Computed values

When triclinic Ca4N4Ti in P-1 is calculated with DFT (r2SCAN), the volume is 16 Å³ per atom. Measurements on it find a volume of 15.77 Å³/atom (diffraction).